When TiTaNb2N4 [P3m1] (+1.5% biaxial strain in the (0001) plane) is calculated with PBEsol, the volume is 10 Å³/atom.
We ran LDA on monoclinic Li2MnO3 (at 9 GPa) and found that its largest spin moment on one atom is 2.478 μB. Experiment gives Li2MnO3 (C2/m) at ambient pressure an ordered moment of 2.345 μB (for Mn, 6 K, neutron powder diffraction).
When LaBiIn2O6 [P-3m1] is calculated with PBEsol, the density is 7.296 g/cm³, the mean distance to the nearest neighbour is 2.170 Å, the lattice constant a is 3.773 Å, the lattice constant c is 12.44 Å and the mean distance from the La site to its 6 nearest neighbours is 2.403 Å.
We ran LDA on Al6P2NAs3 [P31m] (on the lattice of Ga6P2NAs3) and found that its calculated band gap is 0.5 eV.
When SrCa2Cu3O6 [Cmmm] is calculated with PBE, the formation energy is -1.7 eV/atom.
When rhombohedral bismuth [R-3m] is calculated with WC, the volume is 34 Å³/atom. In the lab, it shows a volume of 35.39 Å³/atom (diffraction).
When CaFe2GeO6 [C2] is calculated with r2SCAN, the calculated gap between filled and empty bands at the mesh's k-points, which can be wider than the band gap (0 if under 0.1 eV) is 1.61 eV.
We ran PBE on AlGaNSb [Pc] (+1.5% uniaxial strain along [001]) and found that its volume is 19 Å³/atom.
When ETO (EuTiO3) [Pm-3m] (-1% uniaxial strain along [110]) is calculated with PBE, the largest spin moment on one atom is 6.495 μB, the energy relative to the unstrained cell is 1.012 meV/atom and the uniaxial stress, positive in tension is -2.463 GPa.
We ran PBEsol on FePtPdNi [Pmmm] (-1% uniaxial strain along [010]) and found that its calculated band gap is 0.0 eV.
When CsMn2P2 [I4/mmm] (-0.8% biaxial strain in the (001) plane) is calculated with PBEsol, the density of states within about 0.2 eV of the Fermi level is 0.668 states/eV per atom, the spin polarisation near the Fermi level is -61.67 %, the largest spin moment on one atom is 1.744 μB, the energy relative to the unstrained cell is 1.212 meV/atom and the mean in-plane stress, positive in tension is -1.029 GPa. In experiments on CsMn2P2 (I4/mmm), the ordered moment is 2.94 μB (for Mn, at 3.5 K, by neutron diffraction, on a powder).
We ran PBEsol on Y2MoN2O2 [P-6m2] and found that its density of states within about 0.2 eV of the Fermi level is 0.308 states/eV per atom and its largest spin moment on one atom is 0.665 μB.